Computed values

At the DFT (r2SCAN) level, monoclinic LiScP$_{2}$O$_{7}$ (lithium scandium pyrophosphate) in P2$_{1}$ (remark: signs depend on the cell's orientation) shows a piezoelectric matrix element d$_{14}$ (strain-charge form) of 2.2 pC/N, a piezoelectric matrix element d$_{16}$ (strain-charge form) of 1.9 pC/N, a piezoelectric matrix element d$_{21}$ (strain-charge form) of 2.2 pC/N, a piezoelectric matrix element d$_{22}$ (strain-charge form) of 0.6 pC/N, a piezoelectric matrix element d$_{23}$ (strain-charge form) of 0.5 pC/N and a piezoelectric matrix element d$_{25}$ (strain-charge form) of 2.5 pC/N.

At the r²SCAN + spin-orbit coupling level, electron transport in orthorhombic In$_{4}$S$_{3}$ in Pnnm (remark: The undoped crystal's own electrons and holes change the coefficient by 10 μV/K or more up to 10¹⁸ per cm³ at 900 K, and the second set's often at heavier doping and lower temperature too. Those values hang on the gap, and on giving electrons and holes the same relaxation time. r2SCAN usually makes a gap too narrow. HSE06 gives these bands a gap of 1.03 eV) shows a Seebeck coefficient (1e+18 cm⁻³ doping, 600 K) of -424 uV/K, a Seebeck coefficient (1e+19 cm⁻³ doping, 600 K) of -235 uV/K and a Seebeck coefficient (1e+20 cm⁻³ doping, 600 K) of -115 uV/K.

According to r²SCAN and r²SCAN+rVV10, monoclinic MoO$_{3}$ (molybdenum trioxide) in Pc (remark: signs depend on the cell's orientation) has an electro-optic tensor element r$_{21}$ of 4.22 pm/V, an electro-optic tensor element r$_{62}$ of -3.77 pm/V, an electro-optic tensor element r$_{53}$ of -3.30 pm/V and an electro-optic tensor element r$_{51}$ of 3.23 pm/V.

At the DFT (r2SCAN) level, tetragonal ZnSnP$_{2}$ (zinc tin phosphide) in P-4m2 (at 600 K) shows a cubic-to-harmonic force ratio in percent at classical thermal displacements of 23, a four-phonon share of heat-carrying phonon scattering in per cent of 30 and a Wigner coherence term as a percentage of total κ$_{L}$ of 0.00.

According to DFT (r2SCAN), orthorhombic BaY$_{2}$ZnO$_{5}$ in Pnma has an rms vibrational amplitude of barium along a single axis at T = 298 K of 0.087 Å, an rms vibrational amplitude of yttrium along a single axis at T = 298 K of 0.063 Å, an rms vibrational amplitude of zinc along a single axis at T = 298 K of 0.072 Å and an rms vibrational amplitude of oxygen along a single axis at T = 298 K of 0.085 Å.

At the r²SCAN + spin-orbit coupling level, electron transport in monoclinic SrSnGeO$_{5}$ in C2/c shows a Seebeck coefficient (1e+18 cm⁻³ doping, 600 K) of -449 uV/K, a Seebeck coefficient (1e+19 cm⁻³ doping, 600 K) of -256 uV/K and a Seebeck coefficient (1e+20 cm⁻³ doping, 600 K) of -95 uV/K.

Experiment gives K4CaU3O12 (Im-3m) a volume of 15.76 Å³/atom (diffraction). According to DFT (r2SCAN), cubic K$_{4}$CaU$_{3}$O$_{12}$ in Im-3m has a mean atomic volume of 16 Å^3/atom.

According to r²SCAN+rVV10, tetragonal Ba(PF$_{6}$)$_{2}$ (barium hexafluorophosphate) in P-4m2 has an E$_{f}$ of -3.2 eV atom⁻¹.

At the r²SCAN + spin-orbit coupling level, electron transport in triclinic Li$_{6}$Nb$_{2}$O$_{7}$ in P-1 (remark: The undoped crystal's own electrons and holes change the coefficient by 10 μV/K or more up to 10¹⁹ per cm³ at 600 K and up to 10²⁰ at 900 K, and the second set's often at heavier doping and lower temperature too. Those values, of which some even have their sign reversed, hang on the gap, and on giving electrons and holes the same relaxation time. r2SCAN usually makes a gap too narrow. HSE06 gives these bands a gap of 1.28 eV) shows a peak τ-scaled power factor σS²/τ at 300 K of 4.2 ×10¹⁰ W/(m K² s), a peak τ-scaled power factor σS²/τ at 600 K of 12 ×10¹⁰ W/(m K² s) and a peak τ-scaled power factor σS²/τ at 900 K of 20 ×10¹⁰ W/(m K² s).

At the HSE06 + spin-orbit coupling level, electron transport in NaCl-type barium telluride shows a Seebeck coefficient (1e+18 cm⁻³ doping, 300 K) of -484 uV/K, a Seebeck coefficient (1e+19 cm⁻³ doping, 300 K) of -289 uV/K, a Seebeck coefficient (1e+20 cm⁻³ doping, 300 K) of -117 uV/K and a Seebeck coefficient (1e+21 cm⁻³ doping, 300 K) of -29 uV/K.

According to r²SCAN+rVV10, cubic Y$_{3}$Au$_{3}$Bi$_{4}$ in I-43d has an rms vibrational amplitude of yttrium along a single axis at T = 0 K of 0.043 Å, an rms vibrational amplitude of gold along a single axis at T = 0 K of 0.036 Å and an rms vibrational amplitude of bismuth along a single axis at T = 0 K of 0.033 Å.

At the hybrid DFT (HSE06) level, the Nb 3d5/2 core level of Nb3Ir in Pm-3n shows a BE relative to E$_{F}$ of 201.92 eV.